Calculated properties

formula	symmetry	system	theory	theoretical direct gap E_g^dir [eV]	measured
α-tin monoxide	-	-	r2SCANh	2.87	smallest direct gap = 2.27 eV
CoBr2	P-3m1	-	r2SCAN+U+rVV10	2.66	CoBr2 (P-3m1): band gap = 3.0 eV (film, 1 layer, scanning tunnelling spectroscopy)
anti-ReO3 copper nitride	-	-	B3LYP	2.37	Cu3N (Pm-3m): smallest direct gap = 1.79 eV (direct Tauc gap, N-rich film sputtered in pure N2 at 3.5 Pa, surface oxidised, transmission)
K2Mn(SO4)2·2H2O	P-1	on the r2SCAN+U structure	r2SCAN0	7.29	-
Bi12SiO20	I23	-	vdW-DF2	2.55	-
stibnite antimony trisulfide	-	on the r2SCAN+rVV10 structure	B3LYP	2.42	smallest direct gap = 1.72 eV (single crystal, direct, optical absorption)
chalcopyrite silver indium sulfide	I-42d	on the r2SCAN structure	r2SCAN0	2.37	band gap = 1.87 eV (300 K)
1T-zirconium disulfide	-	on the r2SCAN+rVV10 structure	G0W0 from HSE06	2.80	-